First-principles data

Calculations on ordered W0.5Mo0.5N [#194] with revTPSS yield a density of states within about 0.4 eV of the Fermi energy of 0.389 states/eV per atom.
Calculations on CuSbF4 [Cmmm] with PBE+rVV10L (remark: doubtful) yield a density of states within about 0.2 eV of the Fermi energy of 0.461 states/eV per atom.
Calculations on Cd6SSe5 [P3m1] with PET-MAD-S 1.6 (machine-learned potential) yield a mean atomic volume of 28.2 Å³/atom.
With r2SCAN+D3(BJ), we obtain for 1T-tin(IV) selenide [#164] a unit-cell parameter a of 3.826 Å, a c of 6.222 Å, a crystal density of 5.824 g/cm³, an average nearest-neighbor distance of 2.712 Å, a min. Sn–1NN distance of 2.712 Å and a longest Sn bond length in the first coordination shell of 2.712 Å. Experiment gives SnSe2 (P-3m1) a = 3.83 Å (CdI2-type layered, single crystal, HRTEM) and a density of 6.01 g/cm³ (trigonal).
Calculations on Co4HfZrSi4 [#12] with DFT (PBE) yield a mean atomic volume of 13.4 Å³/atom.
Calculations on epsilon-indium monoselenide ((0001) in-plane biaxial strain of -1.6%) with PBE+D3(BJ) yield a strain energy per atom of 3.642 meV/atom and an average in-plane stress (tensile positive) of -1.269 GPa.
Calculations on YScIn2N4 [#10] with DFT (PBEsol) (remark: doubtful: it includes the strain energy of another functional's geometry) yield an E_f of -0.87 eV/atom.
With DFT (PBEsol), we obtain for GaAl4Sb5 [Imm2] (-0.75% biaxial strain in the (100) plane) (remark: doubtful) a mean electronic dielectric constant ε_∞ of 12.95 and a polarization-averaged long-wavelength refractive index of 3.599.
With DFT (LDA), we obtain for VPtSe4 [P-3m1] a density of states within about 0.2 eV of the Fermi energy of 0.449 states/eV per atom, a spin polarization near the Fermi level of 71.74 % and a highest spin moment of any atom of 1.212 Bohr magnetons.
With DFT (PBEsol), we obtain for WCr2B3 [Amm2] a density of states within about 0.4 eV of the Fermi energy of 0.633 states/eV per atom.
With PET-OMat-S (machine-learned potential), we obtain for dhcp palladium [#194] (biaxially strained by +3% in the (0001) plane, cell otherwise fixed) a strain energy per atom of 27.48 meV/atom and an average in-plane stress (tensile positive) of 8.776 GPa.
With Stillinger-Weber (force field), we obtain for Hg8S4Te3Se [#156] (remark: without LO-TO splitting) an ω_max(Γ) of 331 cm⁻¹.
With PET-OMat-S (machine-learned potential), we obtain for Pb3C2Ge [#156] a C44 of 18.80 GPa.
With DFT (PBEsol), we obtain for an ultrathin sheet of Sb6STe8 (under an in-plane biaxial strain of +1.6%) a strain energy per atom of 3.540 meV/atom and a mean normal membrane stress (tension positive) of 1.167 N/m.
With WC, we obtain for ScAl3C3 [#194] (ε = +1% along [0001], all other strain components zero) (remark: doubtful: the gap is so narrow that the bands may be crossed or inverted) a calculated minimum direct band gap of 1.395 eV.
Calculations on Zn2PBr [P3m1] with LAK yield an electron effective mass of 0.25 m_e.